Calculated properties

Within r²SCAN, rhombohedral BaCaCuIn in R3m is found to have a resistivity–mean free path product in the basal plane of 24.35 10⁻¹⁶ Ω m² and a ρ × λ parallel to the c axis of 32.99 10⁻¹⁶ Ω m².

Within HISS, tetragonal ordered BeSn₀.₅Si₀.₅As₂ in I4̄ (+1.6% (110) biaxial strain) is found to have a calculated lowest direct band-gap energy E_dir of 1.837 eV, an E(ε) − E(0) of 5.943 meV/atom and a mean in-plane stress (negative in compression) of 2.875 GPa.

When unstrained GeTe (distorted rock salt, R3m) is measured, the band gap is 0.6 eV. alpha-GeTe (under +0.75% shear between [0001] and [11̄00]) was studied in SCAN, where its calculated bandgap energy equals 0.4 eV.

Co3Ag2Ni3 in P3m1 was studied in PET-OMat-S (machine-learned potential), where its G_VRH equals 54.37 GPa, its E_Hill equals 146.2 GPa, its C11 equals 267.1 GPa, its C12 equals 139.6 GPa, its C13 equals 87.18 GPa and its C33 equals 253.4 GPa.

trigonal YScInN₃ in P3m1 was studied in PBEsol on HSE06 bands + SOC, where its isotropic average of the electron mobility at T = 300 K equals 179.2 cm²/(V s), its basal-plane electron mobility at 300 K equals 187.5 cm²/(V s), its electron mobility along the c axis at 300 K equals 162.6 cm²/(V s), its mean μ_e in the strained plane at 300 K equals 187.5 cm²/(V s), its out-of-plane component of the electron mobility μ_n under in-plane strain (300 K) equals 162.6 cm²/(V s) and its 300 K hole mobility μ_p, avg. over crystal directions equals 120.3 cm²/(V s).

Within PET-OMat-S (machine-learned potential), orthorhombic NiB₂ in Pmmn (remark: without LO-TO splitting) is found to have an ω_max(Γ) of 795 cm^-1.

RuNiCu in P3m1 was studied in r²SCAN, where its D(E) averaged from about 0.2 eV below to about 0.2 eV above E_F equals 1.039 states/eV per atom and its average Fermi velocity equals 3.398 10⁵ m/s.

Fr2PdH6 in Fm-3m was studied in PET-MAD-S 1.6 (machine-learned potential), where its bulk modulus equals 9 GPa.

Within HSE, KSr4 in R-3m is found to have a formation energy from the elements of 0.1 eV/atom.

In5P2Sb3 in I-4m2 was studied in r²SCAN, where its average volume per atom equals 31 Å^3/atom.

Experiment gives unstrained Mg3BN3 (P63/mmc) a volume of 12.46 Å³/atom (diffraction). low-pressure Mg₃BN₃ (+0.75% (0001) biaxial strain) was studied in MS1, where its average volume per atom equals 13 Å^3/atom.

monoclinic CsTlIn₂Cl₄ in P2/m was studied in r²SCAN, where its lowest zone-centre optic mode frequency (negative when imaginary) equals -73.66 cm^-1, its direction-averaged optical dielectric constant equals 3.770 and its mean long-wavelength refractive index equals 1.942.

orthorhombic PbGe₃Si in Imm2 (ε_[010] = +3%, uniaxial) was studied in mBEEF, where its calculated bandgap energy equals 0.0 eV.

Within r²SCAN, In3AlAs2Sb2 in P3m1 (at 4 GPa) is found to have a calculated bandgap energy of 0.0 eV.

tetragonal ordered K₀.₅Na₀.₅SnBi in P4mm was studied in r²SCAN (remark: without LO-TO splitting), where its ω_max(Γ) equals 138 cm^-1.

monoclinic PdTeSe₄ in C2/m was studied in LDA (remark: doubtful: it includes the strain energy of another functional's geometry), where its formation energy from the elements equals -0.1 eV/atom.

Within SevenNet-0 (machine-learned potential), hexagonal Nb₄ZnAlC₂ in P6̄m2 is found to have a formation energy from the elements of -0.5 eV/atom.

Within HSE, orthorhombic ordered Al₀.₅Ga₀.₅Sb₀.₂₅As₀.₇₅ in Pmm2 (-0.75% (001) biaxial strain) is found to have a cell length a of 4.076 Å, a lattice parameter b of 4.076 Å, a lattice constant c of 11.66 Å, a crystallographic density D_x of 4.629 g/cc, an average nearest-neighbor distance of 2.488 Å and a distance from antimony to the closest atom in its first coordination shell of 2.598 Å.

monoclinic Sn₂HfGeN₄ in Cm was studied in HSE, where its calculated lowest direct band-gap energy E_dir equals 2.266 eV.

Experiment gives KInSe2 (C2/c) a volume of 31.17 Å³/atom (diffraction). tetragonal KInSe₂ in I4̄m2 was studied in GGA-PBEsol, where its average volume per atom equals 29 Å^3/atom.

orthorhombic InCu in Pmma was studied in mBEEF, where its D(E) averaged from about 0.2 eV below to about 0.2 eV above E_F equals 0.249 states/eV per atom and its average Fermi velocity equals 10.23 10⁵ m/s.

Within PBEsol+U, cubic Fr₂MoCuI₆ in Fm3̄m (pressurized to 1.5 GPa) (remark: not the ground state) is found to have an average volume per atom of 34 Å^3/atom.

Sr2P2O7 in C2/m was studied in GGA-PBEsol, where its average electron effective mass equals 0.49 m0.

Within HSE, monoclinic AgZrPO₅ in C2/c (remark: doubtful: it includes the strain energy of another functional's geometry) is found to have a formation energy from the elements of -2.5 eV/atom.

Within HSE, rhombohedral NaScTe₂ in R3̄m is found to have a calculated lowest direct band-gap energy E_dir of 2.174 eV.

Within r²SCAN, rhombohedral Al₇P₂As₃N₂ in R3m is found to have a crystallographic density D_x of 3.252 g/cc, an average nearest-neighbor distance of 2.193 Å, a cell length a of 3.720 Å, a lattice constant c of 64.37 Å and an average nearest-neighbor distance at the 4-coordinate N site of 2.124 Å.

monoclinic ordered Ca₂SiSe₃.₅S₀.₅ in Pm (-0.8% (100) biaxial strain) was studied in TASK, where its calculated bandgap energy equals 3.6 eV.

Within HSE, tetragonal RbCaAs in P4/nmm is found to have a formation energy from the elements of -0.9 eV/atom.

Within CHGNet 0.3.0+D3(BJ) (machine-learned potential), orthorhombic Cd₂SnO₄ (under +3.6% shear between [001] and [010]) is found to have an E(ε) − E(0) of 2.024 meV/atom and a shear stress of 1.343 GPa.

Within HSE, monoclinic MgCu₂SnOSe₃ in Cm is found to have a calculated bandgap energy of 0.6 eV.

Within WC, hexagonal Ce₂AuZnSi₂ in P6̄m2 is found to have a magnetic moment per atom of 0.2 μB per atom.

tetragonal LiPtH in P4/mmm was studied in GGA-PBEsol, where its resistivity–mean free path product in the basal plane equals 12.29 10⁻¹⁶ Ω m², its ρ × λ parallel to the c axis equals 15.17 10⁻¹⁶ Ω m², its VRH Poisson's ratio equals 0.292, its longitudinal acoustic velocity (polycrystalline average) equals 4.033 km/s, its v_t (polycrystal) equals 2.185 km/s and its Debye temperature (elastic) equals 336.5 K.